[DFT-HSE06] AlTiNbO6 (I4): calculated band gap = 4.46 eV
[DFT-HSE06] La3AlSe6 (Cmc2_1): calculated band gap = 2.62 eV
[r2SCAN+rVV10] Rb2SrHfO4 (P2/c): calculated band gap = 4.04 eV
[DFT-r2SCAN] NbNi3 (P2_1/m): calculated band gap = 0.00 eV
[r2SCAN+rVV10] NaSnN (P6_3mc): calculated band gap = 1.51 eV
[DD-RSH-CAM with spin-orbit coupling] MgBAsO5 (P2_1/c): calculated band gap = 7.20 eV
[HSE06+D3] TlBi4In7S18 (Pm): calculated band gap = 2.34 eV
[r2SCAN+U] ZnMoO4 (zinc molybdate) (I-4): calculated band gap = 4.87 eV; vs experiment: ZnMoO4 (P2/c): optical gap = 3.17 eV (at an unstated temperature, by optical absorption, on a powder of microcrystals)
[DFT-HSE06] Si19C20 (P31m): calculated band gap = 2.60 eV
[DFT-r2SCAN] VS (vanadium monosulfide) (P2/m): calculated band gap = 0.00 eV
[DFT-HSE06] MgV2O6 (magnesium metavanadate) (C2/m): calculated band gap = 4.26 eV
[DFT-HSE06] KH2S3 (P1): calculated band gap = 3.35 eV
[DFT-r2SCAN] LiY7SnSi7 (Pmmn): calculated band gap = 0.00 eV
[DFT-HSE06] Ge2Si (P42/ncm): calculated band gap = 1.26 eV
[DFT-HSE06] Ra4TiO6 (Amm2): calculated band gap = 3.27 eV
[DD-r2SCANH with spin-orbit coupling] CsInW2O8 (P-3m1): calculated band gap = 8.52 eV
[r2SCAN+U] Ac4Co3MoO12 (P2_1/c): calculated band gap = 1.21 eV
[DFT-HSE06] Ni(BF4)F2 (C2/m): calculated band gap = 0.97 eV
[DFT-HSE06] Ba12Sr4Ca7Mo8O45(BO3) (P1): calculated band gap = 1.38 eV
[r2SCANh] TlReO3 (C2/c): calculated band gap = 0.00 eV
[HSE06+D3] Pd2Cu2Zn (R3m): calculated band gap = 0.00 eV
[DFT-HSE06] Cs2MnSe2 (Ibam): calculated band gap = 3.20 eV
[DFT-HSE06] LiGa3As2Te2 (F-43m): calculated band gap = 1.24 eV
[DFT-r2SCAN] KSc4As3Te2 (R-3m): calculated band gap = 0.00 eV
[DFT-HSE06] SrO2 (strontium peroxide) (I4/mmm): calculated band gap = 4.59 eV
[DFT-PBEsol] Pd5Au4Al (Cmmm): calculated band gap = 0.00 eV
[evGW0] TlIn2(BO3)3 (P-3c1): calculated band gap = 4.42 eV
[DFT-HSE06] Mg10(CN2)9BrCl (P3m1): calculated band gap = 3.33 eV
[DD-RSH-CAM with spin-orbit coupling] GaSn3I5Cl4 (P-3): calculated band gap = 3.05 eV
[DFT-HSE06] LiLa2I3 (I4/mmm): calculated band gap = 0.00 eV
[DFT-HSE06] Li2MgSiTe4 (I-4): calculated band gap = 2.54 eV
[r2SCAN+U] Ca3Mg21Mn4O32 (Cmmm): calculated band gap = 3.05 eV